## tetragonal NbSnSr2O6 in No. 123
PBE results
density of states within about 0.2 eV of the Fermi energy: 0.413 states/eV per atom

## orthorhombic PtNa2O2 in No. 71, ε_biax = +2.4% in the (001) plane
PBEsol results
remark: doubtful
direction-averaged hole mass m_h (harmonic mean): 2.308 m0

## orthorhombic ordered Hf0.25Ti0.75O2 in No. 21, ε_biax = -3% in the (001) plane
GFN1-xTB (tight binding) results
remark: doubtful
direction-averaged hole mass m_h (harmonic mean): 1.937 m0

## B1 CsF
rSCAN results
V/N: 27.1 Å³ per atom
experimental value: volume 27.11 Å³/atom (diffraction)

## monoclinic ordered Hf0.5Zr0.5SeTe in No. 10, +2.4% [001] uniaxial strain, lateral dimensions fixed
r²SCAN+D3(BJ) results
average nearest-neighbor distance ⟨d_NN⟩: 2.755 Å
minimum first-shell coordination distance d_min of Te: 2.879 Å
first-shell Te bond distance (max.): 2.920 Å

## orthorhombic ZnNa2Br4 in No. 62, ε_biax = +1.6% in the (001) plane
PBEsol results
lattice parameter a: 14.65 Å
length of lattice vector b: 8.662 Å
length of lattice vector c: 6.620 Å
crystal density: 3.407 g/cc
average nearest-neighbor distance ⟨d_NN⟩: 2.558 Å
minimum first-shell coordination distance d_min of Na: 2.931 Å
experimental value: ZnNa2Br4 (Pnma): a = 14.463, b = 8.53, c = 6.766 Å (diffraction, on the paper's own axes)

## WS2, 2D sheet
revPBE results
lowest zone-centre optic mode frequency (negative when imaginary): 284.2 1/cm

## In2PSb in P-4m2
MACE-MPA-0 (machine-learned potential) results
C44: 26.68 GPa
Voigt-Reuss-Hill Poisson ratio ν_VRH: 0.328
Vickers hardness (empirical model): 2.876 GPa
longitudinal sound velocity v_l (polycrystalline): 3.828 km/s
transverse elastic wave velocity in the polycrystal: 1.935 km/s
θ_D^el: 205.1 K

## tetragonal ordered BaZr0.5Hf0.5O3 in No. 123
PBEsol results
V/N: 14.5 Å³ per atom

## orthorhombic ordered In0.5Ga0.5As0.5Sb0.5 in No. 25, ε_biax = -0.75% in the (001) plane
PET-OMAD-S (machine-learned potential) results
remark: without LO-TO splitting
maximum zone-center phonon frequency (no LO-TO splitting): 221 1/cm

## In2Ga3AlP6 in P3m1
SevenNet-l3i5 (machine-learned potential) results
C44: 31.51 GPa
Voigt-Reuss-Hill Poisson ratio ν_VRH: 0.262
Vickers hardness (empirical model): 5.387 GPa
longitudinal sound velocity v_l (polycrystalline): 5.260 km/s
transverse elastic wave velocity in the polycrystal: 2.989 km/s
θ_D^el: 350.0 K

## hexagonal Ga2PtZr6 in No. 189
PBEsol results
V/N: 20.0 Å³ per atom

## monoclinic ordered GeS0.75Se1.25 in No. 5, ε_biax = +2% in the (001) plane, all other strains zero
LDA results
remark: doubtful
direction-averaged hole mass m_h (harmonic mean): 1.668 m0

## tetragonal VLi2OF3 in No. 76
PBE+U results
lattice parameter a: 5.981 Å
length of lattice vector c: 8.552 Å

## trigonal Hf2TaC3 in No. 164
PBEsol results
density of states within about 0.2 eV of the Fermi energy: 0.231 states/eV per atom
Voigt–Reuss–Hill shear modulus: 214.1 GPa
Hill-averaged Young's modulus: 513.8 GPa
C11: 561.5 GPa
C12: 137.6 GPa
C13: 157.6 GPa

## paraelectric TaLiO3, -2.25% [1-100] uniaxial strain
SevenNet-l3i5 (machine-learned potential) results
remark: without LO-TO splitting
maximum zone-center phonon frequency (no LO-TO splitting): 891 1/cm